Simulation summary

TiSiN2O in Cc, No. 9, biaxial ε∥ = -1.2%, (010) plane; r2SCAN; cell volume per atom 14 Å³/atom
HfSeTe in P3m1; PBE+D3(BJ); cell volume per atom 26 Å³/atom
Ta3VO10 in Amm2, No. 38; r2SCAN; cell volume per atom 16 Å³/atom
Cu3NF3 in Pm-3m; PET-MAD-S 1.6 (machine-learned potential); cell volume per atom 10 Å³/atom
K3RbNa4Se4 in P-43m, No. 215; PET-OMat-S (machine-learned potential); cell volume per atom 34 Å³/atom
CsCl-type MgPd in Pm-3m, No. 221; EAM (force field); cell volume per atom 18 Å³/atom [observed: volume 15.78 Å³/atom (diffraction)]
CuNi in P-6m2, No. 187, under an applied pressure of 2.5 GPa; MACE-MPA-0 (machine-learned potential); cell volume per atom 11 Å³/atom
In2ZnGe in Cmcm; SevenNet-0 (machine-learned potential) (remark: doubtful: it relaxed to a cell whose proportions differ from the given one's by over 8%); cell volume per atom 24 Å³/atom
Pd3Ru3GeSi2 in P-6, No. 174; PBE; cell volume per atom 15 Å³/atom
ScPbPCl2 in P-6m2; r2SCAN+rVV10; cell volume per atom 35 Å³/atom
Mn4Sn2P in I4/mcm, No. 140; PBE; cell volume per atom 15 Å³/atom
Li2TaNbO6 in R-3, No. 148; PBE; cell volume per atom 11 Å³/atom
CoPt in Pm-3m; PBE; cell volume per atom 14 Å³/atom [observed: CoPt (P4/mmm): volume 13.34 Å³/atom (diffraction)]
RbInTi2O6 in I-42m, No. 121, under an applied pressure of 4 GPa; PET-OMAD-S+D3(BJ) (machine-learned potential); cell volume per atom 11 Å³/atom
Ge9C in R3m; PBE; cell volume per atom 22 Å³/atom
Zn2STe in P3m1, No. 156, uniaxial strain ε = -0.75% along [1-100]; Stillinger-Weber (force field); cell volume per atom 24 Å³/atom
TaNbO5 in C2/m, -2% uniaxial strain along [010]; PET-OMat-S (machine-learned potential); cell volume per atom 14 Å³/atom
La4N2O3 in P-6m2, No. 187, under an applied pressure of 4.5 GPa; PBE; cell volume per atom 18 Å³/atom
Sc2AlN3 in P-3m1, No. 164, uniaxial strain ε = +1.2% along [0001]; SevenNet-0 (machine-learned potential); cell volume per atom 11 Å³/atom
α-cesium lead chloride, biaxial ε∥ = +0.8%, (001) plane; PBE; cell volume per atom 38 Å³/atom [observed: unstrained CsPbCl3 (Pm-3m): volume 35.22 Å³/atom (diffraction)]
orthorhombic calcium titanate in Pnma, No. 62, biaxial ε∥ = +2%, (001) plane; SevenNet-l3i5 (machine-learned potential); cell volume per atom 12 Å³/atom [observed: unstrained CaTiO3 (Pnma): volume 11.18 Å³/atom (298 K, diffraction)]
L10 NiFe in P4/mmm, at 6 GPa; MACE-MPA-0 (machine-learned potential); cell volume per atom 11 Å³/atom [observed: NiFe (P4/mmm) at ambient pressure: volume 11.49 Å³/atom (diffraction)]
MnCoNi2 in Pmmm, No. 47, uniaxial strain ε = -3% along [100]; SevenNet-l3i5 (machine-learned potential); cell volume per atom 11 Å³/atom
trigonal magnesium arsenide; SevenNet-l3i5+D3(BJ) (machine-learned potential); cell volume per atom 21 Å³/atom [observed: Mg3As2 (Pn-3m): volume 22.70 Å³/atom (diffraction)]